crystal	space group	system	functional	calculated lowest direct band-gap energy E_dir [eV]	experiment
TiSiC2 (11-20)	P3m1	film thickness 4.9 Å	RPBE	0.521	-
wurtzite AlAs	P63mc	(10-10) surface, 10.5 Å film	r²SCAN+D3(BJ)	2.042	bulk AlAs (F-43m): smallest direct gap 3.0 eV (approximate)
β-GaSe	P6_3/mmc	nanosheet, 1 ML	DFT-LDA	1.972	bulk GaSe (P63/mmc): smallest direct gap 1.97 eV (powder, diffuse reflectance)
CuPt-ordered Ga0.5Al0.5As (11-20)	-	film thickness 6.0 Å	DFT-LDA	0.466	-
ordered Ge0.5Si0.5O2	C222_1	-	GGA-PBE	4.069	-
wurtzite GaN (10-10)	P6_3mc	film thickness 5.5 Å	GGA-PBEsol	1.994	bulk GaN (wurtzite, P63mc): band gap 3.51 eV (2 K)
B1 ZnO (001)	-	film thickness 6.4 Å	HSE06@PBE	3.759	bulk ZnO (wurtzite, P63mc): band gap 3.2 eV
Sb2Ge3O9	P6_3/m	nanosheet, 2L	DFT-LDA	3.814	-
ordered Cd0.5Hg0.5S	R3m	-	PBE0@PBE	1.595	-
ZrHfO4	P2/c	-	HSE06@PBE	6.169	-
InAlO3 (indium aluminum oxide)	P6_3/mmc	-	HSE06@PBE	4.350	-
ordered Al0.25Ga0.75As (010)	Cm	film thickness 7.9 Å	HSE06@PBE	2.325	Al0.25Ga0.75As (alloy, F-43m): band gap 1.81 eV (film, 300 K, direct, reflectivity)